Simulation summary

We ran PBE+U on Gd2Ti2O5Se2 (I4/mmm) and found that its magnetic moment is 0.00 μB per atom.

We ran HSE06@PBE on SiO2 (C2/c) and found that its theoretical smallest direct gap is 7.496 eV. Experimentally, SiO2 (P42/mnm) has an optical gap of 8.75 eV (single crystal, 290 K, optical absorption threshold).

We ran optB88-vdW on a 2D form of MoSSe and found that its mean in-plane Young's modulus of the sheet is 112.2 N/m.

We ran SCAN on the Ti-Ni-In compound TiNiIn (Amm2) and found that its density of states within about 0.4 eV of the Fermi level is 0.720 states/eV per atom, its spin polarisation near the Fermi level is 13.90 % and its largest spin moment on one atom is 1.010 μB.

We ran rigid-ion Morse (force field) on Ba2ZrSnO6 (barium zirconium tin oxide) (Fm-3m) (under uniaxial strain of +0.75% in the [111] direction) and found that its energy relative to the unstrained cell is 0.573 meV/atom and its uniaxial stress, positive in tension is 1.699 GPa.

We ran DFT (PBEsol) on NbSi2 (niobium silicide) (Fm-3m) and found that its energy relative to the P6422 structure is 978.9 meV/atom.

We ran DFT (PBEsol) on YCuOS (Pmm2) ((001) in-plane biaxial strain of +1.6%) and found that its volume is 16.8 Å³ per atom.

When hexagonal InGaO3 (P63/mmc) (under 6 GPa pressure) is calculated with DFT (PBEsol), the theoretical band gap is 1.72 eV. In experiments on InGaO3 (β-Ga2O3 type, C2/m) at ambient pressure, the band gap is 3.3 eV (approximate).

When ScInGa2O6 (P3m1) (+1% biaxial strain in the (0001) plane) is calculated with r2SCAN0, the theoretical band gap is 4.63 eV.

We ran PBE0 on Ba2LaSbO6 (Fm-3m) and found that its theoretical band gap is 6.18 eV.

We ran revPBE on KLaSn2O6 (potassium lanthanum tin oxide) (P4/mmm) ((001) in-plane biaxial strain of +1.6%) and found that its theoretical smallest direct gap is 1.925 eV.

We ran DFT (PBEsol) on Co2Si (P-62m) (at 5 GPa) and found that its magnetic moment is 0.52 μB per atom.

When Cs3MnCu2F9 (P4/mmm) is calculated with PBE+U, the largest spin moment on one atom is 4.600 μB.

When Li3AgAuBr5 (lithium silver gold bromide) (Imm2) is calculated with hybrid DFT (HSE06), the theoretical band gap is 2.01 eV.

We ran DFT (PBEsol) on Sr2ZrTiO6 (strontium zirconium titanium oxide) (P4/mmm) (remark: doubtful) and found that its hole mass (harmonic mean over directions) is 1.373 m_e.

When Cu2HgCl4 (copper mercury chloride) (I-42m) is calculated with DFT (PBEsol), the shear modulus (Hill average) is 4.24 GPa, the Young's modulus (Hill average) is 11.81 GPa, the elastic constant C11 is 24.52 GPa, the elastic constant C12 is 20.10 GPa, the elastic constant C13 is 14.56 GPa and the elastic constant C33 is 21.66 GPa.

When GeSnO3 (Pm-3m) is calculated with LAK, the volume is 13.3 Å³ per atom.

We ran DFT (PBEsol) on CrZrCN (P4/mmm) and found that its volume is 10.6 Å³ per atom.

We ran revPBE on LaTi3Si4 (Pm) (-3.6% biaxial strain in the (010) plane, other dimensions held) and found that its density of states within about 0.2 eV of the Fermi level is 0.572 states/eV per atom.

We ran DFT (LDA) on GaAs (gallium arsenide) (Pa-3) (in the InAs lattice) (remark: doubtful: the k-mesh, or the interpolation on it, may be too coarse) and found that its longitudinal speed of sound in a polycrystal is 3.432 km/s, its transverse speed of sound in a polycrystal is 2.218 km/s and its elastic Debye temperature is 249.0 K. Experiment gives unstrained GaAs (F-43m) a longitudinal speed of sound of 5150 m/s, a transverse speed of sound of 3.35 km/s (300 K) and a Debye temperature of 360 K (300 K).

We ran DFT (PBE) on SnZn2S3 (tin zinc sulfide) (I4/mmm) and found that its density is 4.894 g/cm³, its mean distance to the nearest neighbour is 2.527 Å, its lattice constant a is 3.859 Å, its lattice constant c is 15.76 Å and its mean distance from the Zn site to its 6 nearest neighbours is 2.675 Å.

When CuSbN2 (I-42d) is calculated with PET-MAD-S 1.6 (machine-learned potential), the elastic constant C44 is 59.97 GPa, the Poisson's ratio (Hill average) is 0.355, the longitudinal speed of sound in a polycrystal is 5.389 km/s, the transverse speed of sound in a polycrystal is 2.554 km/s and the elastic Debye temperature is 361.8 K.

We ran DFT (PBE) on orthorhombic ZnSiN2 (Pna21) (+1% biaxial strain in the (010) plane) (remark: without LO-TO splitting) and found that its highest zone-center phonon is 894 cm⁻¹.

When Mn4SeTe3 (P4mm) ((001) in-plane biaxial strain of +1%) is calculated with r2SCAN+rVV10, the largest spin moment on one atom is 4.044 μB.